First-principles data

CaCN2 [R-3m]; PET-OMAD-S (machine-learned potential); c44: 3.16 GPa; νH: 0.398
half-Heusler TiCoSb, +1.2% (001) biaxial strain; DFT-PBEsol; lowest q = 0 optical phonon frequency ν_opt (minus sign if imaginary): 226.1 cm⁻¹; ε∞ (isotropic average): 20.11; κl,avg (300 K): 21.98 W/m·K; κL (⊥ c, 300 K): 21.57 W/m·K; c-axis κ_lat at 300 K: 22.78 W/m·K; κl,avg (300 K, no isotope scattering): 22.51 W/m·K [measured: TiCoSb (half-Heusler, F-43m): thermal conductivity = 25 W/(m K) (323 K, undoped); unstrained TiCoSb (F-43m): thermal conductivity = 25 W/(m K) (300 K); unstrained TiCoSb (half-Heusler, F-43m): thermal conductivity = 8.07 W/(m K) (300 K, lattice part, electronic part subtracted by Wiedemann-Franz law)]
Cu, ε_biax = -2.25% in the (001) plane, all other strains zero; DFT-PBE; near-Fermi-level density of states (DOS, window half-width ≈ 0.2 eV): 0.295 states/eV per atom; average band velocity magnitude at EF: 11.03 10⁵ m/s; direction-averaged ωp: 9.111 eV; Drude ħω_p (ab-plane component): 9.101 eV; c-axis unscreened plasma energy: 9.130 eV; direction-averaged ρλ: 6.562 10⁻¹⁶ Ω m² [measured: unstrained Cu (Fm-3m): plasma energy = 9.3 eV (optical constants), plasma energy = 9.3 eV (bulk)]
rock-salt PbSe [Fm-3m], +3.6% uniaxial strain along [001], other dimensions held; GFN1-xTB (tight binding); energy relative to the unstrained structure: 26.63 meV per atom; σ (uniaxial, tension positive): 8.504 GPa
SnSi3 [P3m1], -1% biaxial strain in the (0001) plane; DFT-r2SCAN (remark: doubtful: the gap is so narrow that the bands may be crossed or inverted); theoretical lowest direct bandgap: 0.494 eV
CuAu-ordered Ga0.5Al0.5N [P-4m2]; DFT-PBEsol; θD from elastic constants: 723.2 K
zinc-blende AlP [F-43m], -1.5% biaxial strain in the (001) plane; GFN1-xTB (tight binding); average volume per atom: 21 A^3/atom
ScInN2 [P-4m2]; mBJ; mh* (harmonic average over directions): 1.181 mₑ
D022 NbPd3 [I4/mmm], +2.4% shear, axes [001] and [110]; PET-OMAD-S (machine-learned potential); energy relative to the unstrained structure: 3.099 meV per atom; τ: 2.761 GPa
Ta3HfC4 [P4/mmm], cell parameters taken from Ta3TiC4; DFT-r2SCAN; near-Fermi-level density of states (DOS, window half-width ≈ 0.2 eV): 0.284 states/eV per atom
TiRh2In [Fm-3m], cell parameters taken from TiCu2In; rev-vdW-DF2; near-Fermi-level density of states (DOS, window half-width ≈ 0.2 eV): 0.865 states/eV per atom; average band velocity magnitude at EF: 2.544 10⁵ m/s
otavite (CdCO3) [R-3c]; DFT-r2SCAN; formation enthalpy: -1.5 eV atom⁻¹ [measured: formation enthalpy = -750.6 kJ/mol]
ordered Na0.75Li1.25O [P-43m]; PET-OMAD-S (machine-learned potential); average volume per atom: 11 A^3/atom
AlZrC2 [R-3m]; SevenNet-0 (machine-learned potential); average volume per atom: 12 A^3/atom
AlB2-type YB2 [P6/mmm], -3.6% (0001) biaxial strain; DFT-PBEsol; lattice parameter a: 3.156 angstrom; lattice constant c: 3.899 angstrom; density: 5.457 g cm⁻³; mean NN distance: 2.104 angstrom; shortest Y–neighbor distance in the first coordination shell: 2.668 angstrom; longest Y bond length in the first coordination shell: 2.668 angstrom [measured: unstrained YB2 (AlB2 type, P6/mmm): a = 3.304, c = 3.846 Å, density = 5.05 g/cm³ (calculated from lattice parameters)]
MgZn2O3 [I4/mmm]; MS2; average volume per atom: 10 A^3/atom